PET-OMat-S (machine-learned potential) predicts that phenacite-type Ge3N4 (remark: without LO-TO splitting) has a highest zone-center phonon frequency of 863 cm-1. As measured, Ge3N4 (Fd-3m) has a highest zone-centre phonon of 854 cm⁻¹ (polycrystal, Raman). EAM (force field) gives intermetallic FeCo2Pt in Pmm2, no. 25 (remark: without LO-TO splitting) a highest zone-center phonon frequency of 303 cm-1. DFT-PBE predicts that Cs2BrI in P4/mmm, no. 123 (biaxial ε_∥ = -1.5%, (001) plane) (remark: without LO-TO splitting) has a highest zone-center phonon frequency of 75 cm-1. PET-MAD-S 1.6 (machine-learned potential) predicts that In2GaP2Sb in P3m1, no. 156 (remark: without LO-TO splitting) has a highest zone-center phonon frequency of 344 cm-1. r²SCAN+rVV10 gives zirconium platinum selenide (ZrPtSe4) in P2/m, no. 10 (remark: without LO-TO splitting) a highest zone-center phonon frequency of 242 cm-1. PET-OMat-S (machine-learned potential) predicts that Pt3Ni5Si4 in P3m1 (remark: without LO-TO splitting) has a highest zone-center phonon frequency of 374 cm-1. DFT-PBE gives Na3As-type Na3Sb (biaxial ε_∥ = +0.8%, (0001) plane) (remark: without LO-TO splitting) a highest zone-center phonon frequency of 200 cm-1. DFT-PBEsol gives intermetallic RhCuAl2 in P4/mmm, no. 123 (biaxial ε_∥ = +1%, (001) plane) (remark: without LO-TO splitting) a highest zone-center phonon frequency of 369 cm-1. DFT-r2SCAN gives yttrium nitride (YN) in Fm-3m, no. 225 (in the LuN lattice) (remark: without LO-TO splitting) a highest zone-center phonon frequency of 262 cm-1. SevenNet-0 (machine-learned potential) predicts that zirconium tungsten nitride (ZrWN) in P3m1, no. 156 (remark: without LO-TO splitting) has a highest zone-center phonon frequency of 480 cm-1. rigid-ion Morse (force field) predicts that zinc titanium oxide (ZnTiO3) in Pna21, no. 33 (biaxial ε_∥ = +3%, (001) plane) (remark: doubtful; without LO-TO splitting) has a highest zone-center phonon frequency of 788 cm-1. SevenNet-l3i5 (machine-learned potential) gives sodium lanthanum titanium oxide (NaLaTi2O6) in P4/mmm, no. 123 (remark: without LO-TO splitting) a highest zone-center phonon frequency of 752 cm-1. DFT-PBEsol gives zinc blende GaAs in F-43m, no. 216 ((001) plane strained biaxially by -3%, remaining dimensions unchanged) (remark: without LO-TO splitting) a highest zone-center phonon frequency of 289 cm-1. Measurements on unstrained GaAs (F-43m) find a highest zone-centre phonon of 268.2 cm⁻¹ (far-infrared ellipsometry). DFT-PBEsol gives a sheet of ZrSSe (+0.5% biaxial strain in its plane) (remark: without LO-TO splitting) a highest zone-center phonon frequency of 316 cm-1. PET-OMat-S (machine-learned potential) predicts that hafnium zirconium titanium nitride (HfZrTiN3) in C2/m, no. 12 (remark: without LO-TO splitting) has a highest zone-center phonon frequency of 650 cm-1. MACE-MPA-0 (machine-learned potential) gives hcp Ag in P63/mmc, no. 194 (remark: without LO-TO splitting) a highest zone-center phonon frequency of 146 cm-1.